First-principles data

When the (110) surface of zinc-blende CdSe (F-43m) (10.8 Å film) is calculated with PBE+D4, the calculated band-gap energy is 1.24 eV. Measurements on bulk CdSe (sphalerite, F-43m) find a band gap of 1.7 eV (300 K, direct).
We ran r²SCAN on the (110) surface of HfZrC2 (P4/mmm) (9.3 Å film) and found that its calculated band-gap energy is 0.00 eV.
When Tl3AsSe3 (R3m) is calculated with PW91, the calculated band-gap energy is 0.29 eV. Experiment gives Tl3AsSe3 (R3m) a band gap of 1.3 eV.
When a (110) slab of sinoite (Si<sub>2</sub>N<sub>2</sub>O) (thickness t = 14.2 Å) is calculated with HSE06@PBE, the calculated band-gap energy is 5.18 eV.
We ran optB86b-vdW on a (100) slab of Pb<sub>2</sub>SnSe<sub>3</sub> (I4/mmm, tetragonal) (thickness t = 8.6 Å) and found that its calculated band-gap energy is 0.84 eV. Experimentally, Pb2SnSe3 (alloy, Fm-3m) has a band gap of 0.1 eV (film, doped, 2 K, infrared Landau-level magneto-spectroscopy).
When a (110) slab of zinc-blende Si<sub>0.5</sub>Ge<sub>0.5</sub> (F-43m, cubic) (slab thickness 11.9 Å, H-passivated) is calculated with SCAN, the calculated band-gap energy is 1.28 eV. As measured, Si0.5Ge0.5 (alloy, amorphous) has an optical gap of 1.45 eV (film, hydrogenated a-Si,Ge:H, about 50 at.% Ge, glow discharge, Tauc plot).
When Ge4STe2Se (Pm) is calculated with LDA, the calculated band-gap energy is 0.29 eV.
We ran PBEsol on RbInBr4 (P21/c) and found that its calculated band-gap energy is 1.87 eV.
When ordered Si<sub>1.5</sub>Ge<sub>1.5</sub>N<sub>4</sub> (C2, monoclinic) is calculated with HSE06@PBE, the calculated band-gap energy is 4.49 eV.
We ran PBEsol on wurtzite SnC and found that its calculated band-gap energy is 0.96 eV.
We ran PBEsol on a (0001) film of RbSn<sub>3</sub> (thickness of about 8 Å, with substitution of the outermost Rb by Li) and found that its calculated band-gap energy is 0.00 eV.
When Sc<sub>2</sub>Pt (Pnma, orthorhombic) is calculated with revPBE, the calculated band-gap energy is 0.00 eV.
We ran PBE+D3(BJ) on a (10-10) slab of NiAs-type SnCu (thickness t = 14.2 Å) and found that its calculated band-gap energy is 0.00 eV.
When a (010) slab of IrSbS (Pmn2<sub>1</sub>, orthorhombic) (thickness t = 9.8 Å) is calculated with PBE, the calculated band-gap energy is 0.00 eV.
When TiSiO<sub>4</sub> (P321, trigonal) is calculated with HSE06, the calculated band-gap energy is 5.30 eV.
When a (100) slab of triclinic CuV<sub>2</sub>O<sub>6</sub> (thickness t = 6.7 Å) is calculated with LDA, the calculated band-gap energy is 0.00 eV.
We ran HSE06@PBE on wurtzite BAs (P63mc) and found that its calculated band-gap energy is 1.76 eV. In experiments on BAs (F-43m), the band gap is 1.8 eV (approximate value).
We ran HSE06@PBE on a (010) slab of demicheleite-(I) (BiSI) (thickness t = 6.2 Å) and found that its calculated band-gap energy is 2.16 eV. In the lab, bulk BiSI (Pnma) shows an optical gap of 1.56 eV (light polarised E parallel to c).
When ordered Mg<sub>0.5</sub>Zn<sub>0.5</sub>I<sub>2</sub> (P2/m, monoclinic) is calculated with rev-vdW-DF2, the calculated band-gap energy is 1.88 eV.
We ran r2SCAN+rVV10 on a (110) film of MnNi<sub>2</sub>Si (around 8 Å in thickness) and found that its calculated band-gap energy is 0.00 eV.
We ran HSE06 on HfZrSe2Te2 (P2/m) and found that its calculated band-gap energy is 0.00 eV.
We ran HSE06 on a (11-20) slab of Al<sub>3</sub>P<sub>2</sub>As (P3m1, trigonal) (thickness t = 7.9 Å) and found that its calculated band-gap energy is 2.00 eV.
We ran HSE06@PBE on the (001) surface of rutile HfO2 (P42/mnm) (4.8 Å film) and found that its calculated band-gap energy is 4.11 eV. In experiments on HfO2 (phase not stated), the band gap is 6.0 eV (gate dielectric).
When a sheet of Hf<sub>2</sub>PS<sub>2</sub>Cl (Pm, monoclinic) (2-layer) is calculated with PBE+D3(BJ), the calculated band-gap energy is 0.18 eV.